{"formula": "ordered RbTe0.5Se0.5S2", "sg": "P1, No. 1", "xc": "DFT-r2SCAN", "remark": "doubtful", "hole conductivity effective mass (directional harmonic mean) [m_0]": 1.432}
{"formula": "HfNb3Si2Sn2", "sg": "P-6m2, No. 187", "xc": "DFT-r2SCAN", "density of states within about 0.4 eV of the Fermi energy [states/eV per atom]": 0.463}
{"formula": "Ni", "xc": "DFT-r2SCAN", "net spin moment [μB per atom]": 0.73, "measured": "saturation moment per atom 0.606 μB (fcc, 0 K)"}
{"formula": "ordered Ga0.6Al0.4P0.8As0.2", "sg": "R3m, No. 160", "xc": "DFT-r2SCAN", "calculated energy gap [eV]": 1.51}
{"formula": "Na2O4U", "sg": "Pbam, No. 55", "case": "shear strain of +3% between the [100] and [010] directions", "xc": "DFT-HSE06", "calculated lowest direct bandgap [eV]": 3.887}
{"formula": "Ba3SrGe2O6", "sg": "P-3m1", "xc": "PET-OMat-S (machine-learned potential)", "mean atomic volume [Å^3/atom]": 19.3}
{"formula": "USi3", "sg": "Pm-3m", "case": "+0.5% biaxial strain in the (001) plane", "xc": "OFR2", "mean atomic volume [Å^3/atom]": 16.0, "measured": "unstrained USi3 (Pm-3m): volume 16.36 Å³/atom (diffraction)"}
{"formula": "C6H16CoN10O8", "sg": "P-1", "case": "+1.2% biaxial strain in the (001) plane", "xc": "HSE06+D3", "maximum distance from O to its first-shell neighbors [Å]": 1.263}
{"formula": "In4AsP3S8Se8", "sg": "C2", "xc": "DFT-r2SCAN", "calculated lowest direct bandgap [eV]": 1.907}
{"formula": "Al7Cu6Ni", "sg": "P2/m, No. 10", "xc": "BEEF-vdW", "remark": "doubtful", "density of states within about 0.4 eV of the Fermi energy [states/eV per atom]": 0.252}
{"formula": "ordered NiBr0.5Cl1.5", "sg": "P1, No. 1", "case": "P1 chemical order, 36% hetero-pairs", "xc": "DFT (LDA)", "remark": "doubtful: it includes the strain energy of another functional's geometry", "ΔE relative to the P1 ordered structure (50% unlike pairs) [meV per atom]": 0.494}
{"formula": "ordered Ge0.5Si0.5O2", "sg": "Pmmm, No. 47", "xc": "DFT-PBEsol", "cell length a [Å]": 2.785, "unit-cell parameter b [Å]": 6.097, "unit cell dimension c [Å]": 6.111, "calculated density [g/cc]": 5.272, "mean NN distance [Å]": 1.817}
{"formula": "GeLi2S4Zn", "sg": "I-42m, No. 121", "xc": "SevenNet-l3i5 (machine-learned potential)", "remark": "without LO-TO splitting", "ω_max(Γ) [cm-1]": 388}
{"formula": "C5H5N3O", "sg": "P-1, No. 2", "case": "pressure: 6 GPa", "xc": "MACE-MPA-0+D3(BJ) (machine-learned potential)", "remark": "without LO-TO splitting", "ω_max(Γ) [cm-1]": 3523}
{"formula": "CuO3Ru", "sg": "R-3, No. 148", "xc": "PBEsol+DMFT", "largest lasting magnetic moment of any d shell in the paramagnetic regime [μ_B]": 0.897, "maximum equal-time d-shell moment [μ_B]": 1.750, "effective mass enhancement": 2.645}
{"formula": "RhTa", "sg": "Pm-3m, No. 221", "case": "constrained to the ScRh lattice", "xc": "DFT-r2SCAN", "remark": "doubtful: two programs disagree under PBEsol", "reflectance R at λ = 589 nm [%]": 29.27, "real part of the complex refractive index at 589 nm": 1.858, "k at 193 nm": 2.967}
{"formula": "NiPd2Sn4", "sg": "R-3m, No. 166", "case": "+1.5% [1-100] uniaxial strain", "xc": "DFT-HSE06", "mean atomic volume [Å^3/atom]": 20.2}
{"formula": "Ge3SeTe2", "sg": "P3m1, No. 156", "xc": "PET-OMAD-S (machine-learned potential)", "remark": "without LO-TO splitting", "ω_max(Γ) [cm-1]": 179}
{"formula": "MgRh2S4", "sg": "Fd-3m", "xc": "AM05", "remark": "doubtful: it includes the strain energy of another functional's geometry", "E_form [eV/atom]": -0.69}
{"formula": "Hg4Pb3STe6", "sg": "R3m, No. 160", "xc": "DFT-r2SCAN", "mean atomic volume [Å^3/atom]": 38.9}
{"formula": "CdGa2O6Si", "sg": "P-6m2, No. 187", "case": "constrained to the ZnGa2SiO6 lattice", "xc": "r2SCAN+D3(BJ)", "density of states within about 0.2 eV of the Fermi energy [states/eV per atom]": 0.068}
{"formula": "Ca2O6SrU", "sg": "R-3, No. 148", "xc": "DFT-PBEsol", "low-frequency dielectric constant": 12.3}
{"formula": "MgV2P2O10", "sg": "C2/m", "case": "+1% uniaxial strain along [010]", "xc": "DFT-HSE06", "maximum distance from V to its first-shell neighbors [Å]": 1.595, "mean ε_trans [%]": -0.185}
{"formula": "ordered CdHf0.5Zr0.5N2", "sg": "P2/m, No. 10", "xc": "DFT-HSE06", "calculated lowest direct bandgap [eV]": 3.220, "VRH shear modulus G [GPa]": 74.37, "polycrystalline Young's modulus (Hill) [GPa]": 197.7, "Poisson's ratio (Voigt–Reuss–Hill average)": 0.329, "longitudinal acoustic velocity (polycrystalline average) [km s⁻¹]": 5.697, "transverse wave speed cT in a polycrystalline solid [km s⁻¹]": 2.875}